DFT results

When monoclinic Sc3AlO6 (space group Cm) is calculated with GGA-PBEsol, the calculated minimum direct band gap is 4.239 eV. When orthorhombic Mo3VS8 (space group Imm2) is calculated with PBE+D3(BJ), the lattice parameter a is 3.146 Å, the unit cell dimension b is 23.72 Å, the c-axis length is 5.456 Å, the mass density is 4.855 g/cm^3, the mean nearest-neighbor separation is 2.374 Å and the shortest S–X distance (X in the first shell) is 2.338 Å. When trigonal Ce2YScO6 (space group P3m1) (at 2 GPa) is calculated with GGA-PBEsol, the calculated E_gap is 0.00 eV. We ran MACE-MPA-0 (machine-learned potential) on tetragonal Ga2PN (space group P-4m2) (P222 order) and found that its total energy with respect to the P-4m2-ordered phase is 0.001 meV per atom. When TaNbBi2 (space group Imm2) is calculated with PET-MAD-S 1.6 (machine-learned potential), the atomic volume is 22.9 A^3/atom. When trigonal Cu6S3SeTe2 (space group P3m1) is calculated with PET-OMat-S (machine-learned potential), the atomic volume is 20.4 A^3/atom. We ran GGA-PBEsol on β-Ga2O3 (space group C2/m) (+2.25% shear strain between [001] and [010]) and found that its mean nearest-neighbor separation is 1.867 Å, its shortest O–X distance (X in the first shell) is 1.840 Å and its longest O–X distance (X = first-shell neighbor) is 2.107 Å. We ran GFN1-xTB (tight binding) on W4S7Se (space group P3m1) (at 1 GPa) and found that its hole conductivity effective mass (directional harmonic mean) is 0.709 m_0. When InGaNSb (space group Pmc21) (+2% uniaxial strain along [001]) is calculated with MS2, the DOS within ~0.2 eV of E_F is 0.117 states/eV per atom. When HfZr2SiO8 (space group C2/m) (-3% uniaxial strain along [100]) is calculated with HSE06@PBE, the calculated E_gap is 4.46 eV. When tetragonal MnFePtCo (space group P4mm) is calculated with GGA-PBEsol (remark: doubtful), the DOS within ~0.4 eV of E_F is 0.982 states/eV per atom and the largest local magnetic moment (spin contribution) is 3.121 Bohr magnetons. We ran GGA-PBEsol on Pt3NiCu8 (space group Pmmm) (+0.75% uniaxial strain along [100]) and found that its atomic volume is 12.4 A^3/atom. When Ni (space group Im-3m) is calculated with GGA-PBEsol, the mass density is 9.324 g/cm^3, the mean nearest-neighbor separation is 2.386 Å, the lattice parameter a is 2.755 Å and the average distance from the Ni site to its 8 nearest neighbors is 2.386 Å. In experiments on Ni (Im-3m), a = 2.82 Å (film, 3.5 nm, grazing-angle XRD). In experiments on Ni (α), the density is 8.9 g/cm³ (293 K). We ran GGA-PBEsol on cubic Li2AuGe (space group F-43m) (at 4.5 GPa) and found that its calculated E_gap is 0.00 eV. We ran MACE-MPA-0 (machine-learned potential) on Bi2TaPO8 (space group Cm) and found that its atomic volume is 12.7 A^3/atom. When orthorhombic CaMgAsBr (space group Pmm2) is calculated with PBE+SOC, the calculated E_gap is 1.11 eV. When CsCl-type CoSi (space group Pm-3m) is calculated with WC, the net spin moment is 0.24 μB/atom. We ran GGA-PBEsol on rhombohedral NbTaC2 (space group R-3m) and found that its mass density is 11.25 g/cm^3, its mean nearest-neighbor separation is 2.219 Å, its lattice parameter a is 3.143 Å, its c-axis length is 15.41 Å and its average distance from the Nb site to its 6 nearest neighbors is 2.232 Å. When hexagonal TiSiO4 (space group P63mc) (+1% biaxial strain in the (0001) plane) is calculated with revPBE, the calculated minimum direct band gap is 4.083 eV. When MnSe2 (space group Pa-3) (+3% biaxial strain in the (001) plane) is calculated with GGA-PBEsol (remark: not the ground state), the atomic volume is 17.0 A^3/atom. When tetragonal Ca2SO (space group P4/mmm) is calculated with r2SCAN+rVV10, the atomic volume is 18.8 A^3/atom. We ran MACE-MPA-0 (machine-learned potential) on monoclinic AgAl3 (space group C2/m) (started as C2/m) and found that its ΔH_f is 0.00 eV atom⁻¹. When monoclinic Sn3CdO4 (space group Cm) is calculated with DFT-LDA (remark: doubtful: it relaxed to a cell whose proportions differ from the given one's by over 8%), the wavenumber of the lowest-lying optical phonon at the Brillouin zone centre (negative if imaginary) is -46.08 cm-1. When hexagonal W3Mo5N8 (space group P-6m2) (at 8 GPa) is calculated with r²SCAN, the lattice parameter a is 2.826 Å, the c-axis length is 22.86 Å, the mass density is 12.01 g/cm^3, the mean nearest-neighbor separation is 2.146 Å, the shortest W–X distance (X in the first shell) is 2.129 Å and the longest W–X distance (X = first-shell neighbor) is 2.240 Å.